How well do first-principles methods describe C2ONSF (Pnma)?

Volume. Calculations give 15.46 Å³/atom with r2SCAN+D4. Experiment gives 16.34 Å³/atom (293 K, diffraction).